First-principles data

Calculations on TeO3 [Fddd] with DFT (PBE) yield an enthalpy of formation of -0.76 eV/atom. As measured, TeO3 (R-3c) has a formation enthalpy of -83.6 kcal/mol. With HSE06 hybrid DFT, we obtain for α-quartz beryllium fluoride an enthalpy of formation of -3.42 eV/atom. Experimentally, it has a formation enthalpy of -1026.8 kJ/mol (quartz type, 298 K). Calculations on Cu2N2IBr [Pmn21] with r2SCAN meta-GGA yield a mean atomic volume of 23.2 Å3/atom. Calculations on MgFeCo [Imma] with DFT (PBE) yield an enthalpy of formation of 0.03 eV/atom. Calculations on the Ba-Pd-Sn compound BaPdSn3 [I4mm] with DFT (PBE) yield a net spin moment of 0.00 μB/atom. Calculations on KBaNb2Se6 (potassium barium niobium selenide) [P-6m2] with r²SCAN+rVV10 yield a mean atomic volume of 26.6 Å3/atom. Calculations on Cs4Al3F13 (cesium aluminum fluoride) [P4/mmm] with r2SCAN meta-GGA yield a crystallographic density Dx of 4.48 g/cm³, an E_hull (compound itself excluded from the hull) of 39 meV per atom and a cohesive energy of 4.80 eV/atom. With r2SCAN meta-GGA, we obtain for the Mn-Co-Cu-Ga compound Mn4CoCuGa2 [Pmn21] a net spin moment of 0.00 μB/atom. Calculations on Li2Ni6B (lithium nickel boride) [P4/mmm] with r2SCAN meta-GGA yield a mean atomic volume of 10.6 Å3/atom. With HSE06 hybrid DFT, we obtain for Cs2KScF6 (cesium potassium scandium fluoride) [Fm-3m] a calculated E_gap of 8.98 eV. With r²SCAN+U, we obtain for CoMnSiO4 [Cc] a mean atomic volume of 11.9 Å3/atom. With r2SCAN meta-GGA, we obtain for the Ta-Fe-Co compound TaFe2Co [F-43m] a mean atomic volume of 12.9 Å3/atom. Calculations on FeGe2 [I4/mcm] with DFT (PBE) yield a calculated E_gap of 0.00 eV. Experimentally, it has a band gap of 0 eV (metallic, no gap). Calculations on WCoSi [Cmcm] with r²SCAN+rVV10 yield a center of gravity of the occupied Co d-projected DOS of -2.33 eV. Calculations on silver chloroplatinate (Ag2PtCl6) [R-3] with r2SCAN meta-GGA yield a r2SCAN electronic dielectric constant of 4.80. With r2SCAN meta-GGA, we obtain for barium tetraphosphate (Ba3P4O13) [P1] a mean atomic volume of 15.8 Å3/atom. In the lab, Ba3P4O13 (P-1) shows a volume of 15.02 Å³/atom (293 K, diffraction). Calculations on ScSbO3 [P63mc] with r²SCAN+D4 yield a mean atomic volume of 16.0 Å3/atom. With r2SCAN meta-GGA, we obtain for Mn2Ni4SnGe (manganese nickel tin germanide) [R-3m] a largest atomic magnetic moment of 3.71 μB, a magnetic polarization J of 1.01 T, a Fermi-level spin polarization magnitude of 24 % and a lowest energy among non-FM spin configurations, referenced to FM of 15 meV per magnetic atom. With r2SCAN meta-GGA, we obtain for MgMn2F6 (magnesium manganese fluoride) [C2/m] a net spin moment of 0.56 μB/atom. With r2SCAN meta-GGA, we obtain for the Mg-Pd-Be compound MgPd4Be3 [P4/mmm] a mean atomic volume of 12.2 Å3/atom. Calculations on CuSbF5 [P21] with constrained RPA (on PBEsol's bands without spin) yield a partially screened Coulomb interaction U of the frontier d bands (cRPA) of 3.2 eV, a correlation strength U/W of the frontier d bands from constrained RPA of 2.38 and an ion-to-ion electron-transfer cost over the orbitals' spread due to hopping of 2.29. Calculations on the Hf-Ta-V compound HfTa2V6 [Imma] with DFT (PBE) yield a crystallographic density Dx of 10.07 g/cm³, a cohesive energy of 6.16 eV/atom and a density of states at the Fermi energy of 1.93 per eV per atom. Calculations on Na2CuV2F14 (sodium copper vanadium fluoride) [C2] with HSE06+D3 yield a largest atomic magnetic moment of 0.81 μB, a magnetic polarization J of 0.00 T and a lowest energy among non-FM spin configurations, referenced to FM of -46 meV per magnetic atom. With r2SCAN meta-GGA, we obtain for Ba2AgAuBi2 [Pmmn] a net spin moment of 0.00 μB/atom. Calculations on CaMn3V4O12 (calcium manganese vanadium oxide) [C2/m] with r²SCAN+U yield a compression modulus of 211 GPa. With DFT (PBE), we obtain for RbYbH3 (rubidium ytterbium hydride) [Pm-3m] an enthalpy of formation of -0.33 eV/atom. With r²SCAN+U, we obtain for FeF3 [Imma] an enthalpy of formation of -2.63 eV/atom. In experiments on FeF3 (D0_12, R-3c), the formation enthalpy is -1041.8 kJ/mol (298 K). With r2SCAN meta-GGA, we obtain for YFe4P2 (yttrium iron phosphide) [P42/mnm] a net spin moment of 1.47 μB/atom. Calculations on Ga(OH)F2 [C2] with HSE06 hybrid DFT yield a calculated smallest valence-to-conduction band separation at the same k-point of 6.12 eV. With r2SCAN meta-GGA, we obtain for In3GaP4 (indium gallium phosphide) [Pmn21] a crystallographic density Dx of 4.60 g/cm³, an E_hull (compound itself excluded from the hull) of 14 meV per atom and a cohesive energy of 3.35 eV/atom. Calculations on KMgSb (potassium magnesium antimonide) [P4/nmm] with r²SCANh yield a calculated E_gap of 2.15 eV. Calculations on MnNi2P (manganese nickel phosphide) [Cmcm] with r²SCAN+rVV10 yield a largest atomic magnetic moment of 3.39 μB, a magnetic polarization J of 0.00 T, a Fermi-level spin polarization magnitude of 0.0 % and a lowest energy among non-FM spin configurations, referenced to FM of -68 meV per magnetic atom.